DFT results

[DFT-PBE] delta′-NbN (P63/mmc, no. 194), started as P63/mmc: lattice constant a = 2.983 Å, lattice constant c = 5.571 Å, density = 8.269 g/cm³, mean distance to the nearest neighbour = 2.215 Å, shortest distance from Nb to another atom = 2.215 Å [observed: a = 2.968, c = 5.548 Å (hexagonal); NbN (hexagonal): density 8.4 g/cm³]
[SCAN] quartz-type GaPO4 (remark: doubtful: it includes the strain energy of another functional's geometry): energy relative to the C2221 structure = -9.49 meV/atom
[GFN1-xTB (tight binding)] PbSi3C2Ge2 (Cmm2), -1% uniaxial strain along [001]: volume = 17 Å³ per atom
[DFT-r2SCAN] ordered Sr0.5Ca0.5RuO3 (I-42m, no. 121), -2.4% biaxial strain in the (001) plane: strain normal to the (001) plane = 1.950 %
[MACE-MPA-0 (machine-learned potential)] Na3SeS2 (P4/mmm) (remark: without LO-TO splitting): top optical phonon = 235 cm⁻¹
[HSE06@PBE] ordered CsPbCl1.5Br1.5 (P-4m2, no. 115), -1% biaxial strain in the (001) plane: computed smallest direct gap = 2.076 eV [observed: unstrained CsPbCl1.5Br1.5 (alloy, Pnma): band gap 2.72 eV]
[DFT-PBEsol] Ni2Ge (Pnma): density of states within about 0.4 eV of the Fermi level = 0.467 states/eV per atom
[optB88-vdW] As1 O8 P1 Sc2 (I-4m2, no. 119), +3% uniaxial strain along [100], other dimensions held (remark: doubtful): mean electron mass = 0.87 electron masses
[MACE-MPA-0 (machine-learned potential)] Ge1 Ni3 Si2 Ti3 (P-62m, no. 189) (remark: without LO-TO splitting): top optical phonon = 374 cm⁻¹
[PET-OMat-S (machine-learned potential)] NbTi3O8 (C2/m): volume = 11 Å³ per atom
[PET-MAD-S 1.6+D3(BJ) (machine-learned potential)] InAlO3 (R3c), +3% biaxial strain in the (11-20) plane: energy relative to the unstrained cell = 18.79 meV/atom, mean in-plane stress, positive in tension = 9.472 GPa
[revPBE] ordered W0.5Mo0.5S2, 2D sheet, +1.5% biaxial strain in its plane: energy relative to the unstrained cell = 6.479 meV/atom, mean in-plane stress, positive in tension = 2.350 N/m
[DFT-PBE] Cu2 Ir1 (I4/mmm, no. 139), -1.5% biaxial strain in the (110) plane, other dimensions held: density of states within about 0.2 eV of the Fermi level = 0.867 states/eV per atom, mean Fermi velocity = 3.834 10⁵ m/s
[PET-OMat-S (machine-learned potential)] ordered In0.5Al0.5Sb (F-43m, no. 216): energy of formation = -0.1 eV per atom
[DFT-PBEsol] Al1 Li1 S2 (P3m1, no. 156), -1.5% biaxial strain in the (0001) plane: energy relative to the unstrained cell = 3.307 meV/atom, mean in-plane stress, positive in tension = -1.731 GPa
[DFT-PBEsol] EuB6 (Pm-3m): net moment = 1.0 μB per atom [observed: saturation moment per atom 1 μB (cubic hexaboride)]
[DFT-PBE] ordered Zr0.5Ti0.5N (P4/mmm, no. 123) (remark: without LO-TO splitting): top optical phonon = 550 cm⁻¹
[DFT-PBE] Cd1 Cs2 I6 Sn1 (P4/m, no. 83): density = 4.526 g/cm³, mean distance to the nearest neighbour = 3.243 Å, lattice constant a = 8.525 Å, lattice constant c = 6.353 Å, mean distance from the Cd site to its 6 nearest neighbours = 3.055 Å
[HSE06@PBE] alpha-LiAlO2, -0.5% uniaxial strain along [0001]: computed band gap = 8.3 eV
[PBE+D3] cubic AlSb: computed band gap = 1.3 eV [observed: band gap 1.6 eV (zincblende, 0 K)]
[DFT-PBE] t-ZrO2, +1.5% biaxial strain in the (110) plane: volume = 12 Å³ per atom [observed: unstrained ZrO2 (P42/nmc): volume 11.16 Å³/atom (diffraction)]
[GFN1-xTB (tight binding)] Cu (Fm-3m): shear modulus (Hill average) = 21.34 GPa, Young's modulus (Hill average) = 58.27 GPa, elastic constant C11 = 89.45 GPa, elastic constant C12 = 63.41 GPa, elastic constant C44 = 29.71 GPa, Poisson's ratio (Hill average) = 0.365 [observed: shear modulus 47 GPa (298 K), Young's modulus 129.8 GPa (isotropic), C11 170 GPa (fcc), C12 121.4 GPa (fcc), C44 75.8 GPa (fcc, single crystal, 298 K), Poisson's ratio 0.34 (fcc, 293 K)]
[AM05] LaFeO3 (P-3m1): net moment = 1.0 μB per atom [observed: LaFeO3 (orthorhombic perovskite, Pnma): saturation moment per atom 0.0088 μB (single crystal, in a saturating field, weak ferromagnetic moment of canted antiferromagnet)]
[PET-OMAD-S (machine-learned potential)] orthorhombic ZnSnN2 (Pna21, no. 33): energy of formation = -0.1 eV per atom